Calculated properties

According to PET-OMAD-S+D3(BJ) (machine-learned potential), NaAgAl₂S₄ (C2/m) (at 1 GPa) has a volume of 16 Å³/atom.
In the lab, TiZrO4 (alloy, Pbcn) shows a band gap of 3.65 eV (diffuse reflectance at room temperature). At the GW (G0W0 from PBE) level, TiZrO4 (I-4m2) shows a computed direct gap Eg,dir of 4.059 eV.
At the PET-OMAD-S (machine-learned potential) level, Ba2ZrTiS6 (P-3m1) shows an enthalpy of formation of -1.8 eV/atom.
At the PBE level, Cu₂CoSnS₄ (C2) (on the lattice of Cu2CoSnSe4) shows a total magnetic moment per atom of 0.0 Bohr magnetons per atom.
At the GFN1-xTB (tight binding) level, SiGe (P-6m2) shows an elastic modulus C44 of 28.77 GPa, a νH of 0.288, a Vickers hardness (empirical model) of 5.654 GPa, a longitudinal acoustic velocity (polycrystalline average) of 5.902 km s⁻¹, a transverse acoustic velocity vT in polycrystalline form of 3.222 km s⁻¹ and a Debye temperature from elastic wave velocities of 375.2 K.
At the PBEsol level, CaAl₂TiO₆ (R32) shows an enthalpy of formation of -3.0 eV/atom.
According to r2SCAN, KCdMnF₆ (Imma) has a total magnetic moment per atom of 0.0 Bohr magnetons per atom.
According to PBEsol, W₃MoO₁₂ (I4mm) (at 3 GPa) has a relative volume variation of -1.710 %.
At the rev-vdW-DF2 level, W₃MoS₈ (Pmm2) (+1.6% biaxial strain in the (010) plane) (remark: doubtful) shows an electron band mass of 0.55 m0.
According to PBEsol, CrHf₄NbN₆ (P-3m1) (+2.4% uniaxial strain along [0001]) has a lattice parameter a of 3.126 angstrom, a c-axis lattice parameter of 15.28 angstrom, a density ρ of 12.11 g/cm³, a mean nearest-neighbor separation of 2.191 angstrom, a shortest Nb–X distance (X in the first shell) of 2.234 angstrom and a longest Nb bond length in the first coordination shell of 2.234 angstrom.
According to PBE, Re3B (Cmcm) (at 9 GPa) has a longest Re bond length in the first coordination shell of 2.232 angstrom and a relative volume variation of -2.309 %.
At the PBE level, a two-dimensional structure of GeAsSe (+2% uniaxial strain in its plane, at right angles to a shortest lattice vector, other dimensions held) shows an E(ε) − E(0) of 1.657 meV/atom and a σ2D (uniaxial, tensile positive) of 0.694 N/m.
At the PBEsol level, AlNbO₄ (P-4m2) (remark: doubtful) shows a hole effective mass (harmonic mean over directions) of 1.020 m0.
Experimentally, In2Te3 (F-43m) has a volume of 35.18 Å³/atom (diffraction). According to rev-vdW-DF2, Bi2Te3-type In₂Te₃ (R-3m) has a volume of 31 Å³/atom.
According to PBE, EuMn₂Sb₂ (P3m1) (at 6 GPa) has a total magnetic moment per atom of 1.4 Bohr magnetons per atom.
According to PET-MAD-S 1.6 (machine-learned potential), cubic ScN has a polycrystalline shear modulus in the Voigt-Reuss-Hill approximation of 171.0 GPa, a Hill-averaged Young's modulus of 400.3 GPa, an elastic modulus C11 of 423.4 GPa, an elastic modulus C12 of 91.73 GPa, an elastic modulus C44 of 174.6 GPa and a νH of 0.170.
According to PBEsol, W₂Si₃Ge (Amm2) has a volume of 14 Å³/atom.
Experiment gives unstrained CrSi (B20, P213) a density of 5.38 g/cm³. At the PBEsol level, CrSi (P213) (+1% biaxial strain in the (001) plane) shows a density ρ of 5.549 g/cm³, a mean nearest-neighbor separation of 2.300 angstrom, a shortest Cr–X distance (X in the first shell) of 2.300 angstrom, a longest Cr bond length in the first coordination shell of 2.822 angstrom and a strain along the (001) plane normal of -0.597 %.
Experiment gives TiCd (P4/nmm) a volume of 18.88 Å³/atom (diffraction). According to r2SCAN, TiCd (P4/nmm) has a volume of 19 Å³/atom.
At the PBE level, ScIn₂AlN₄ (P4mm) (+1.6% uniaxial strain along [110]) shows a volume of 12 Å³/atom.
According to HSE06@PBE, SnCdSe₂ (R3m) (on the lattice of PbCdSe2) has a computed band gap of 1.2 eV.
According to PBEsol, Al₂AsSb (P4/mmm) (at 4 GPa) (remark: doubtful) has a mean Fermi speed of 6.368 10⁵ m/s.
According to PBEsol, Co₂Ti₂SiGe (P-6m2) has an enthalpy of formation of -0.3 eV/atom.
According to PBEsol, HfNiSi (F-43m) (at 16 GPa) has a volume of 14 Å³/atom.